Calculated properties

crystal & symmetry & system & experiment & functional & theoretical band gap [eV] \\
\hline
monoclinic ordered Sn0.5Si0.5Se2 & No. 5 & (010) in-plane biaxial strain of -4.5% & - & HSE06@PBE & 1.6 \\
trigonal ordered W0.5Mo0.5SSe & No. 156 & (0001) in-plane biaxial strain of -0.5% & W0.5Mo0.5SSe (alloy, P63/mmc): optical gap = 1.74 eV (nanostructure, UV-Vis absorbance) & GLLB-SC & 1.2 \\
monoclinic strontium hafnium tin oxide (Sr2HfSnO6) & No. 12 & +2% biaxial strain in (001), no Poisson relaxation & - & TPSS & 3.6 \\
ordered W0.5Mo0.5O3 & - & 2D sheet & - & SCAN & 1.5 \\
monoclinic CaFeSi2O6 & No. 15 & ferromagnetically ordered & - & PBE & 0.3 \\
rhombohedral yttrium lead zirconium oxide (Y2PbZrO6) & No. 155 & - & - & LAK & 2.4 \\
Sb2O5 & P21/c & - & Sb2O5 (phase not stated): band gap = 3.0 eV (anodic passive film on the metal) & HSE06@PBE & 1.9 \\
monoclinic tungsten tin sulfide (WSnS4) & No. 10 & - & - & HSE06 & 0.0 \\
rhombohedral hafnium niobium vanadium carbide (HfNb2VC4) & No. 160 & - & - & PBE & 0.0 \\
tetragonal titanium vanadium oxide (TiVO4) & No. 113 & (001) in-plane biaxial strain of +1% & - & LAK & 0.0 \\
K5AgS3 & P-62m & on the lattice of K5AgSe3 & - & HSE06 & 1.9 \\
PbZn3Se2Te2 & Cm & -2.4% biaxial strain in the (010) plane & - & PBE & 0.8 \\
orthorhombic Si2GeO6 & No. 21 & - & - & PBE0@PBE & 7.3 \\
Ag3Cu3Sn2 & Pm & - & - & WC & 0.0 \\
ordered GaSe0.5S0.5 & - & 2D sheet & - & PBE0@PBE & 3.9 \\
tetragonal cobalt hafnium silicide (Co4Hf4Si7) & No. 139 & +1% uniaxial strain parallel to [001] & - & PBEsol & 0.0 \\